DFT results

PBEsol+SOC predicts that NpOSe [P4/nmm] (+1.6% uniaxial strain along [100]) (remark: doubtful) has a N(E) within ~0.2 eV of E$_{F}$ of 1.505 states/eV per atom.
PBEsol predicts that Nb5Cu [P4/mmm] has a calculated electronic band gap of 0.0 eV.
DD-PBE0 predicts that 8H-silicon carbide (biaxially strained by -1.6% in the (11$\bar{2}$0) plane) has a calculated electronic band gap of 2.5 eV. Experiment gives unstrained SiC (8-layer polytype, P63mc) a band gap of 2.8 eV (optical).
SevenNet-0 (machine-learned potential) gives PbHg$_{3}$Te$_{4}$ [I$\bar{4}$2m] a c$_{44}$ of 9.72 GPa, a polycrystalline Poisson's ratio ν (Hill average) of 0.399, a polycrystalline P-wave velocity of 2.402 km/s, a transverse sound velocity v$_{t}$ of the polycrystalline aggregate of 0.983 km/s and an elastic Debye temperature θ$_{D}$ of 97.16 K.
r2SCAN predicts that HfZr$_{2}$S$_{6}$ [P$\bar{3}$m1] (remark: doubtful: the gap is so narrow that the bands may be inverted) has an average electron effective mass of 0.57 m₀.
PBEsol gives Ti$_{5}$Mg$_{2}$ [C2/m] (+1.5% uniaxial deformation along [010]) a calculated electronic band gap of 0.0 eV.
LDA gives HfZrGa$_{2}$ [C2] a calculated electronic band gap of 0.0 eV.
r2SCAN gives CaMg$_{2}$Hf$_{9}$N$_{3}$ [P$\bar{3}$m1] a unit-cell edge length a of 6.349 angstrom, a lattice constant c of 7.794 angstrom, a density ρ of 10.60 g/cc and a mean nearest-neighbour distance of 2.426 angstrom.
SCAN predicts that Ba$_{4}$Zr$_{3}$O$_{10}$ [I4/mmm] (under 12 GPa) has a calculated minimum direct band gap of 3.894 eV.
rVV10 predicts that In3Te4 [R-3m] (-1.6% uniaxial strain along [1-100]) has a N(E) within ~0.2 eV of E$_{F}$ of 0.260 states/eV per atom, a ΔE vs. the undeformed cell of 1.326 meV per atom and a σ$_{uniaxial}$ (tensile > 0) of -0.822 GPa.
LDA predicts that ε-Ti2N [P42/mnm] (+2.4% biaxial strain in the (100) plane) has a N(E) within ~0.2 eV of E$_{F}$ of 0.525 states/eV per atom, a ΔE vs. the undeformed cell of 16.16 meV per atom and a mean in-plane stress (negative in compression) of 8.861 GPa.
LDA predicts that V$_{3}$Nb [Cmcm] has a calculated electronic band gap of 0.0 eV.
HSE06+D3 gives C$_{8}$H$_{12}$S$_{4}$ [P$\bar{1}$] (under 4.5 GPa) a maximum first-shell bond length around carbon of 1.605 angstrom and a relative change in volume ΔV/V$_{0}$ of -21.47 %.
PET-OMat-S+D3(BJ) (machine-learned potential) gives C2H8FN4O4P [Cc] (-2.4% uniaxial strain along [001]) an average volume per atom of 9 Å³ per atom. As measured, unstrained C2H8FN4O4P (Cc) has a volume of 9.40 Å³/atom (120 K, diffraction).
r2SCAN predicts that TiNb$_{2}$Cu [P4mm] has a unit-cell edge length a of 3.290 angstrom, a lattice constant c of 5.981 angstrom, a density ρ of 7.625 g/cc and a mean nearest-neighbour distance of 2.754 angstrom.
SCAN gives K$_{2}$Sb$_{2}$TeSe$_{3}$ [P1] (constrained to the Rb$_{2}$Sb$_{2}$TeSe$_{3}$ lattice) an average electron effective mass of 0.51 m₀.
rVV10 gives palladium diselenide (PdSe$_{2}$) [P2$_{1}$/c] (-3% biaxial (010) strain at constant perpendicular cell length) a mean nearest-neighbour distance of 2.460 angstrom, a min. Pd–1NN distance of 2.484 angstrom and a maximum first-shell bond length around palladium of 2.516 angstrom.
r2SCAN predicts that Ti3PbO [Pm-3m] (remark: doubtful) has a formation energy from the elements of -1.1 eV atom⁻¹.
GW (G₀W₀@r2SCAN) predicts that C$_{2}$H$_{4}$N$_{2}$S$_{2}$ [P2$_{1}$/c] has a calculated minimum direct band gap of 4.033 eV.
r2SCAN predicts that Cs$_{2}$MoBr$_{5}$I [I4mm] (remark: doubtful: the gap is so narrow that the bands may be crossed or inverted) has a calculated electronic band gap of 0.0 eV.
r2SCAN gives β1-Cu$_{3}$Al [Fm$\bar{3}$m] (+0.5% uniaxial deformation along [111]) an average volume per atom of 12 Å³ per atom.
vdW-DF-C09 predicts that PdNO$_{2}$F$_{6}$ [Cmmm] has a calculated electronic band gap of 0.0 eV.
HSE06 gives HfPtGe [Pnma] (biaxially strained by +1.5% in the (010) plane) a calculated electronic band gap of 0.0 eV.
LDA predicts that MgHg$_{3}$S$_{4}$ [P$\bar{4}$3m] has an average volume per atom of 24 Å³ per atom.
MACE-MPA-0+D3(BJ) (machine-learned potential) gives potassium oxide (K$_{2}$O) [R$\bar{3}$m] a c$_{44}$ of 6.51 GPa, a polycrystalline Poisson's ratio ν (Hill average) of 0.381, a polycrystalline P-wave velocity of 3.667 km/s, a transverse sound velocity v$_{t}$ of the polycrystalline aggregate of 1.609 km/s and an elastic Debye temperature θ$_{D}$ of 192.2 K.
N12 predicts that FePt$_{5}$ [Cmmm] (spin-restricted) (remark: doubtful: it includes the strain energy of another functional's geometry) has a ΔE relative to the FM-initialized calculation of 957.9 meV per Fe atom.
r2SCAN predicts that In$_{3}$GaAl$_{2}$As$_{6}$ [Cm] has an orientationally averaged effective hole mass (harmonic average) of 0.144 m₀ and a median photon energy hν for optical transitions of 4.160 eV.
PBEsol predicts that Fe11Si [Cmmm] (at 3 GPa) has a N(E) within ~0.4 eV of E$_{F}$ of 0.885 states/eV per atom, a spin polarization near the Fermi level of 19.00 % and a largest single-site spin moment (m$_{max}$) of 2.382 μB.
PBEsol gives Ti$_{3}$Ru$_{3}$IrPt$_{2}$Sn$_{3}$ [Imm2] (+0.75% uniaxial deformation along [100]) a ΔE vs. the undeformed cell of 0.395 meV per atom and a σ$_{uniaxial}$ (tensile > 0) of 1.121 GPa.
LDA predicts that VSe2 [R3m] (at 0.5 GPa) has a magnetization M of 0.2 μB per atom.
PBEsol predicts that Ca2NiO4 [Fd-3m] (on the lattice of Sr2NiO4) has a magnetization M of 0.6 μB per atom.
PET-OMAD-S (machine-learned potential) predicts that Ru$_{3}$GaGe$_{2}$ [P6/mmm] (ordered P6/mmm structure with 30% unlike-atom pairs) has a formation energy from the elements of 0.0 eV atom⁻¹.